DFT results

[DFT-LDA] NaI (Fm-3m), +2.4% biaxial strain in the (001) plane: energy relative to the unstrained cell = 5.272 meV/atom, mean in-plane stress, positive in tension = 1.072 GPa
[r2SCAN+D3(BJ)] ordered Mo₀.₇₅W₀.₂₅S₂ (No. 44), -2% isotropic strain within the (010) plane: longest distance from S to its first shell of neighbours = 2.393 Å, strain normal to the (010) plane = 0.783 %
[SevenNet-0 (machine-learned potential)] CuCo2Pd (P4mm): elastic constant C44 = 88.56 GPa, Poisson's ratio (Hill average) = 0.341, longitudinal speed of sound in a polycrystal = 4.719 km/s, transverse speed of sound in a polycrystal = 2.316 km/s, elastic Debye temperature = 335.5 K
[r²SCAN] Sr₃ZrHfTiO₉ (No. 38), at a pressure of 6 GPa: volume = 13.0 Å³ per atom
[PET-MAD-S 1.6 (machine-learned potential)] ordered Ga₀.₂₅Al₀.₇₅N (No. 8), +1% isotropic strain within the (001) plane: volume = 10.8 Å³ per atom
[MACE-MPA-0 (machine-learned potential)] TiO₂ (No. 152), +1.2% isotropic strain within the (0001) plane: energy relative to the unstrained cell = 0.975 meV/atom, mean in-plane stress, positive in tension = 0.615 GPa
[GGA-PBEsol] TiN (No. 194): volume = 9.6 Å³ per atom; vs expt.: TiN (Fm-3m): volume 9.51 Å³/atom (diffraction)
[PET-OMat-S (machine-learned potential)] ordered Ca₂AsCl₀.₂Br₀.₈ (No. 166): formation energy = -1.62 eV per atom
[DFT-LDA] BaFeO3 (P63/mmc), +6.75% shear strain between [1-100] and [11-20]: density of states within about 0.2 eV of the Fermi level = 0.308 states/eV per atom, spin polarisation near the Fermi level = -99.14 %, largest spin moment on one atom = 1.668 μB
[SevenNet-l3i5 (machine-learned potential)] ordered Sn₀.₅Ge₀.₅ (No. 25), uniaxial strain ∥ [010]: -3%: energy relative to the unstrained cell = 3.678 meV/atom, uniaxial stress, positive in tension = -1.358 GPa
[PBE+D3(BJ)] Bi₇AsSe₄ (No. 156), sheared by +4.5% between the [1-100] and [0001] axes: density of states within about 0.4 eV of the Fermi level = 0.387 states/eV per atom, shear stress = 0.740 GPa
[GGA-PBE] Ti₂CoSi (No. 216): bulk modulus = 155 GPa
[PBE+D3(BJ)-ATM+SOC] HfSiSe (No. 129): lowest optical phonon at the zone centre (negative if imaginary) = 92.98 cm⁻¹
[GGA-PBEsol] Nb₄CoS₈ (No. 194): volume = 16.4 Å³ per atom
[revPBE] D03 Fe3Ga (Fm-3m), spins ferromagnetic: volume = 12.4 Å³ per atom; vs expt.: Fe3Ga (Pm-3m): volume 12.45 Å³/atom (diffraction)
[r²SCAN] Hg4Zn4S5Se3 (Cm), +3% uniaxial strain along [100]: volume = 24.1 Å³ per atom
[PET-OMat-S (machine-learned potential)] B₅AlN₄P₂ (No. 8): lowest optical phonon at the zone centre (negative if imaginary) = 139.1 cm⁻¹
[PET-MAD-S 1.6 (machine-learned potential)] MgCd₂S₃ (No. 186), +1% isotropic strain within the (10-10) plane: volume = 24.7 Å³ per atom
[GFN1-xTB (tight binding)] AlB₄P₅ (No. 8): calculated band gap = 1.31 eV
[rigid-ion Morse (force field)] MgCoO₂ (No. 40): shear modulus (Hill average) = 18.42 GPa, Young's modulus (Hill average) = 52.26 GPa
[MACE-MPA-0 (machine-learned potential)] Fe₁₅Co (No. 221), uniaxial strain ∥ [001]: -1%: volume = 11.8 Å³ per atom
[r²SCAN] Au₄Cd (No. 166) (remark: doubtful: it includes the strain energy of another functional's geometry): formation energy = -0.03 eV per atom
[HSE06@PBE] BaSrO2 (P4/mmm), at 3 GPa: calculated smallest direct gap = 3.603 eV
[r²SCAN] ordered RuGe₀.₂₅Si₀.₇₅ (No. 146), -4.5% isotropic strain within the (0001) plane: volume = 12.6 Å³ per atom